Crystal	Space group	Theory	Remark	Result	measured
Cu3MgV4O14	P1, triclinic	hybrid DFT (HSE06)	without scattering by spins	phonon thermal conductivity along a at 300 K from the BTE with HSE06 force constants 1.86 W/m·K; BTE-calculated LTC along the b axis at 300 K using HSE06 1.74 W/m·K; κL,c (300 K, BTE, HSE06) 2.49 W/m·K; directionally averaged lattice thermal conductivity κL of the isotopically pure crystal at 300 K from the HSE06 phonon BTE 1.93 W/m·K; phonon thermal conductivity in the direction of highest conductivity at 300 K from HSE06 Boltzmann transport calculations 2.51 W/m·K	-
BaSr2Y2Cu2PtO10	Cm	hybrid DFT (HSE06)	without scattering by spins	phonon thermal conductivity along a at 300 K from the BTE with HSE06 force constants 1.73 W/m·K; BTE-calculated LTC along the b axis at 300 K using HSE06 2.38 W/m·K; κL,c (300 K, BTE, HSE06) 2.23 W/m·K; directionally averaged lattice thermal conductivity κL of the isotopically pure crystal at 300 K from the HSE06 phonon BTE 2.07 W/m·K; phonon thermal conductivity in the direction of highest conductivity at 300 K from HSE06 Boltzmann transport calculations 2.38 W/m·K	-
Zn2SnSiN4	Pmn21, orthorhombic	hybrid DFT (HSE06)	-	phonon thermal conductivity along a at 300 K from the BTE with HSE06 force constants 41.99 W/m·K; BTE-calculated LTC along the b axis at 300 K using HSE06 34.55 W/m·K; κL,c (300 K, BTE, HSE06) 43.20 W/m·K; thermal-conductivity-weighted median phonon mean free path at 300 K from HSE06 BTE calculations 398.6 nm; directionally averaged lattice thermal conductivity κL of the isotopically pure crystal at 300 K from the HSE06 phonon BTE 43.34 W/m·K; proportion of heat-carrying phonon scattering due to 4-phonon interactions at 300 K (Peierls-Boltzmann equation, HSE06 hybrid functional) 3.6 %	-
orthorhombic ZnGeN2	Pna21	hybrid DFT (HSE06)	-	phonon thermal conductivity along a at 300 K from the BTE with HSE06 force constants 62.46 W/m·K; BTE-calculated LTC along the b axis at 300 K using HSE06 64.52 W/m·K; κL,c (300 K, BTE, HSE06) 67.45 W/m·K; thermal-conductivity-weighted median phonon mean free path at 300 K from HSE06 BTE calculations 466.4 nm; directionally averaged lattice thermal conductivity κL of the isotopically pure crystal at 300 K from the HSE06 phonon BTE 69.87 W/m·K; proportion of heat-carrying phonon scattering due to 4-phonon interactions at 300 K (Peierls-Boltzmann equation, HSE06 hybrid functional) 3.3 %	-
In2MoO6	P42/mnm	hybrid DFT (HSE06)	-	phonon thermal conductivity along a at 300 K from the BTE with HSE06 force constants 5.98 W/m·K; BTE-calculated LTC along the b axis at 300 K using HSE06 5.98 W/m·K; κL,c (300 K, BTE, HSE06) 5.57 W/m·K; thermal-conductivity-weighted median phonon mean free path at 300 K from HSE06 BTE calculations 13.3 nm; directionally averaged lattice thermal conductivity κL of the isotopically pure crystal at 300 K from the HSE06 phonon BTE 5.87 W/m·K; proportion of heat-carrying phonon scattering due to 4-phonon interactions at 300 K (Peierls-Boltzmann equation, HSE06 hybrid functional) 10.3 %	-
CaAu2O4	I41/amd	hybrid DFT (HSE06)	-	phonon thermal conductivity along a at 300 K from the BTE with HSE06 force constants 14.54 W/m·K; BTE-calculated LTC along the b axis at 300 K using HSE06 14.54 W/m·K; κL,c (300 K, BTE, HSE06) 1.11 W/m·K; thermal-conductivity-weighted median phonon mean free path at 300 K from HSE06 BTE calculations 29.9 nm; directionally averaged lattice thermal conductivity κL of the isotopically pure crystal at 300 K from the HSE06 phonon BTE 10.08 W/m·K; proportion of heat-carrying phonon scattering due to 4-phonon interactions at 300 K (Peierls-Boltzmann equation, HSE06 hybrid functional) 11.5 %	-
inverse spinel Mg2SnO4	Imma	hybrid DFT (HSE06)	-	phonon thermal conductivity along a at 300 K from the BTE with HSE06 force constants 20.51 W/m·K; BTE-calculated LTC along the b axis at 300 K using HSE06 28.16 W/m·K; κL,c (300 K, BTE, HSE06) 19.72 W/m·K; thermal-conductivity-weighted median phonon mean free path at 300 K from HSE06 BTE calculations 128.1 nm; directionally averaged lattice thermal conductivity κL of the isotopically pure crystal at 300 K from the HSE06 phonon BTE 23.65 W/m·K; proportion of heat-carrying phonon scattering due to 4-phonon interactions at 300 K (Peierls-Boltzmann equation, HSE06 hybrid functional) 2.6 %	-
Ni2V4O9	Cc, monoclinic	hybrid DFT (HSE06)	without scattering by spins	phonon thermal conductivity along a at 300 K from the BTE with HSE06 force constants 9.49 W/m·K; BTE-calculated LTC along the b axis at 300 K using HSE06 8.74 W/m·K; κL,c (300 K, BTE, HSE06) 7.28 W/m·K; directionally averaged lattice thermal conductivity κL of the isotopically pure crystal at 300 K from the HSE06 phonon BTE 8.57 W/m·K; phonon thermal conductivity in the direction of highest conductivity at 300 K from HSE06 Boltzmann transport calculations 9.67 W/m·K	-
CuZn2GaTe4	I-42m, tetragonal	hybrid DFT (HSE06)	-	phonon thermal conductivity along a at 300 K from the BTE with HSE06 force constants 10.51 W/m·K; BTE-calculated LTC along the b axis at 300 K using HSE06 10.51 W/m·K; κL,c (300 K, BTE, HSE06) 10.97 W/m·K; thermal-conductivity-weighted median phonon mean free path at 300 K from HSE06 BTE calculations 182.1 nm; directionally averaged lattice thermal conductivity κL of the isotopically pure crystal at 300 K from the HSE06 phonon BTE 10.89 W/m·K; proportion of heat-carrying phonon scattering due to 4-phonon interactions at 300 K (Peierls-Boltzmann equation, HSE06 hybrid functional) 14.8 %	-
Na2ZnGeO4	Pc, monoclinic	hybrid DFT (HSE06)	-	phonon thermal conductivity along a at 300 K from the BTE with HSE06 force constants 7.21 W/m·K; BTE-calculated LTC along the b axis at 300 K using HSE06 6.10 W/m·K; κL,c (300 K, BTE, HSE06) 7.84 W/m·K; thermal-conductivity-weighted median phonon mean free path at 300 K from HSE06 BTE calculations 63.3 nm; directionally averaged lattice thermal conductivity κL of the isotopically pure crystal at 300 K from the HSE06 phonon BTE 7.21 W/m·K; proportion of heat-carrying phonon scattering due to 4-phonon interactions at 300 K (Peierls-Boltzmann equation, HSE06 hybrid functional) 7.7 %	-
NiO	Fm-3m	hybrid DFT (HSE06)	without scattering by spins	phonon thermal conductivity along a at 300 K from the BTE with HSE06 force constants 39.92 W/m·K; BTE-calculated LTC along the b axis at 300 K using HSE06 39.92 W/m·K; κL,c (300 K, BTE, HSE06) 39.92 W/m·K; directionally averaged lattice thermal conductivity κL of the isotopically pure crystal at 300 K from the HSE06 phonon BTE 41.33 W/m·K; phonon thermal conductivity in the direction of highest conductivity at 300 K from HSE06 Boltzmann transport calculations 39.92 W/m·K	thermal conductivity 20 W/(m K) (ceramic, 300 K, 11.5% porosity), thermal conductivity 45 W/(m K) (298 K)
Mg2CdZnO4	I-42m, tetragonal	hybrid DFT (HSE06)	-	phonon thermal conductivity along a at 300 K from the BTE with HSE06 force constants 27.99 W/m·K; BTE-calculated LTC along the b axis at 300 K using HSE06 27.99 W/m·K; κL,c (300 K, BTE, HSE06) 16.63 W/m·K; thermal-conductivity-weighted median phonon mean free path at 300 K from HSE06 BTE calculations 87.9 nm; directionally averaged lattice thermal conductivity κL of the isotopically pure crystal at 300 K from the HSE06 phonon BTE 25.63 W/m·K; proportion of heat-carrying phonon scattering due to 4-phonon interactions at 300 K (Peierls-Boltzmann equation, HSE06 hybrid functional) 5.8 %	-
thorium oxysulfide (ThOS)	P4/nmm, tetragonal	hybrid DFT (HSE06)	-	phonon thermal conductivity along a at 300 K from the BTE with HSE06 force constants 12.67 W/m·K; BTE-calculated LTC along the b axis at 300 K using HSE06 12.67 W/m·K; κL,c (300 K, BTE, HSE06) 7.50 W/m·K; thermal-conductivity-weighted median phonon mean free path at 300 K from HSE06 BTE calculations 43.1 nm; directionally averaged lattice thermal conductivity κL of the isotopically pure crystal at 300 K from the HSE06 phonon BTE 10.99 W/m·K; proportion of heat-carrying phonon scattering due to 4-phonon interactions at 300 K (Peierls-Boltzmann equation, HSE06 hybrid functional) 3.7 %	-
stannite-type CuZn2GaS4	-	hybrid DFT (HSE06)	-	phonon thermal conductivity along a at 300 K from the BTE with HSE06 force constants 14.40 W/m·K; BTE-calculated LTC along the b axis at 300 K using HSE06 14.40 W/m·K; κL,c (300 K, BTE, HSE06) 15.52 W/m·K; thermal-conductivity-weighted median phonon mean free path at 300 K from HSE06 BTE calculations 293.3 nm; directionally averaged lattice thermal conductivity κL of the isotopically pure crystal at 300 K from the HSE06 phonon BTE 14.98 W/m·K; proportion of heat-carrying phonon scattering due to 4-phonon interactions at 300 K (Peierls-Boltzmann equation, HSE06 hybrid functional) 14.5 %	-
SrSnO3	R-3	hybrid DFT (HSE06)	-	phonon thermal conductivity along a at 300 K from the BTE with HSE06 force constants 8.23 W/m·K; BTE-calculated LTC along the b axis at 300 K using HSE06 8.23 W/m·K; κL,c (300 K, BTE, HSE06) 6.08 W/m·K; thermal-conductivity-weighted median phonon mean free path at 300 K from HSE06 BTE calculations 65.7 nm; directionally averaged lattice thermal conductivity κL of the isotopically pure crystal at 300 K from the HSE06 phonon BTE 7.56 W/m·K; proportion of heat-carrying phonon scattering due to 4-phonon interactions at 300 K (Peierls-Boltzmann equation, HSE06 hybrid functional) 3.9 %	SrSnO3 (Pnma): thermal conductivity 4.5 W/(m K) (polycrystal, 295 K)
Mg2SnGeN4	Pmn21, orthorhombic	hybrid DFT (HSE06)	-	phonon thermal conductivity along a at 300 K from the BTE with HSE06 force constants 61.08 W/m·K; BTE-calculated LTC along the b axis at 300 K using HSE06 43.55 W/m·K; κL,c (300 K, BTE, HSE06) 55.80 W/m·K; thermal-conductivity-weighted median phonon mean free path at 300 K from HSE06 BTE calculations 377.4 nm; directionally averaged lattice thermal conductivity κL of the isotopically pure crystal at 300 K from the HSE06 phonon BTE 59.00 W/m·K; proportion of heat-carrying phonon scattering due to 4-phonon interactions at 300 K (Peierls-Boltzmann equation, HSE06 hybrid functional) 2.1 %	-
SrHf(BO3)2	R-3, rhombohedral	hybrid DFT (HSE06)	-	phonon thermal conductivity along a at 300 K from the BTE with HSE06 force constants 5.65 W/m·K; BTE-calculated LTC along the b axis at 300 K using HSE06 5.65 W/m·K; κL,c (300 K, BTE, HSE06) 3.59 W/m·K; thermal-conductivity-weighted median phonon mean free path at 300 K from HSE06 BTE calculations 25.5 nm; directionally averaged lattice thermal conductivity κL of the isotopically pure crystal at 300 K from the HSE06 phonon BTE 5.03 W/m·K; proportion of heat-carrying phonon scattering due to 4-phonon interactions at 300 K (Peierls-Boltzmann equation, HSE06 hybrid functional) 7.7 %	-
Be2SnGeP4	I-4, tetragonal	hybrid DFT (HSE06)	-	phonon thermal conductivity along a at 300 K from the BTE with HSE06 force constants 43.93 W/m·K; BTE-calculated LTC along the b axis at 300 K using HSE06 43.93 W/m·K; κL,c (300 K, BTE, HSE06) 37.72 W/m·K; thermal-conductivity-weighted median phonon mean free path at 300 K from HSE06 BTE calculations 452.4 nm; directionally averaged lattice thermal conductivity κL of the isotopically pure crystal at 300 K from the HSE06 phonon BTE 50.27 W/m·K; proportion of heat-carrying phonon scattering due to 4-phonon interactions at 300 K (Peierls-Boltzmann equation, HSE06 hybrid functional) 5.0 %	-
InGeTe	R-3m, rhombohedral	HSE06+D3	without scattering by electrons, k-mesh untested	phonon thermal conductivity along a at 300 K from the BTE with HSE06 force constants 12.98 W/m·K; BTE-calculated LTC along the b axis at 300 K using HSE06 12.98 W/m·K; κL,c (300 K, BTE, HSE06) 3.15 W/m·K; phonon thermal conductivity in the direction of highest conductivity at 300 K from HSE06 Boltzmann transport calculations 12.98 W/m·K; directionally averaged lattice thermal conductivity κL of the isotopically pure crystal at 300 K from the HSE06 phonon BTE 10.24 W/m·K	-
CdZn3Se4	P-43m, cubic	hybrid DFT (HSE06)	-	phonon thermal conductivity along a at 300 K from the BTE with HSE06 force constants 8.83 W/m·K; BTE-calculated LTC along the b axis at 300 K using HSE06 8.83 W/m·K; κL,c (300 K, BTE, HSE06) 8.83 W/m·K; thermal-conductivity-weighted median phonon mean free path at 300 K from HSE06 BTE calculations 124.7 nm; directionally averaged lattice thermal conductivity κL of the isotopically pure crystal at 300 K from the HSE06 phonon BTE 9.11 W/m·K; proportion of heat-carrying phonon scattering due to 4-phonon interactions at 300 K (Peierls-Boltzmann equation, HSE06 hybrid functional) 15.0 %	-
LaWBO6	P21, monoclinic	hybrid DFT (HSE06)	-	phonon thermal conductivity along a at 300 K from the BTE with HSE06 force constants 1.73 W/m·K; BTE-calculated LTC along the b axis at 300 K using HSE06 4.16 W/m·K; κL,c (300 K, BTE, HSE06) 1.45 W/m·K; thermal-conductivity-weighted median phonon mean free path at 300 K from HSE06 BTE calculations 3.7 nm; directionally averaged lattice thermal conductivity κL of the isotopically pure crystal at 300 K from the HSE06 phonon BTE 2.50 W/m·K; proportion of heat-carrying phonon scattering due to 4-phonon interactions at 300 K (Peierls-Boltzmann equation, HSE06 hybrid functional) 10.1 %	-
CuPt-ordered InGaP2	-	hybrid DFT (HSE06)	-	phonon thermal conductivity along a at 300 K from the BTE with HSE06 force constants 50.86 W/m·K; BTE-calculated LTC along the b axis at 300 K using HSE06 50.86 W/m·K; κL,c (300 K, BTE, HSE06) 47.66 W/m·K; thermal-conductivity-weighted median phonon mean free path at 300 K from HSE06 BTE calculations 407.5 nm; directionally averaged lattice thermal conductivity κL of the isotopically pure crystal at 300 K from the HSE06 phonon BTE 51.22 W/m·K; proportion of heat-carrying phonon scattering due to 4-phonon interactions at 300 K (Peierls-Boltzmann equation, HSE06 hybrid functional) 19.9 %	-
calcium scandate (CaSc2O4)	Pnma, orthorhombic	hybrid DFT (HSE06)	-	phonon thermal conductivity along a at 300 K from the BTE with HSE06 force constants 4.64 W/m·K; BTE-calculated LTC along the b axis at 300 K using HSE06 11.02 W/m·K; κL,c (300 K, BTE, HSE06) 4.64 W/m·K; thermal-conductivity-weighted median phonon mean free path at 300 K from HSE06 BTE calculations 19.6 nm; directionally averaged lattice thermal conductivity κL of the isotopically pure crystal at 300 K from the HSE06 phonon BTE 6.80 W/m·K; proportion of heat-carrying phonon scattering due to 4-phonon interactions at 300 K (Peierls-Boltzmann equation, HSE06 hybrid functional) 10.0 %	-
YMoB4	Pbam, orthorhombic	hybrid DFT (HSE06)	-	phonon thermal conductivity along a at 300 K from the BTE with HSE06 force constants 48.83 W/m·K; BTE-calculated LTC along the b axis at 300 K using HSE06 44.71 W/m·K; κL,c (300 K, BTE, HSE06) 54.51 W/m·K; thermal-conductivity-weighted median phonon mean free path at 300 K from HSE06 BTE calculations 227.3 nm; directionally averaged lattice thermal conductivity κL of the isotopically pure crystal at 300 K from the HSE06 phonon BTE 53.55 W/m·K; proportion of heat-carrying phonon scattering due to 4-phonon interactions at 300 K (Peierls-Boltzmann equation, HSE06 hybrid functional) 1.5 %	-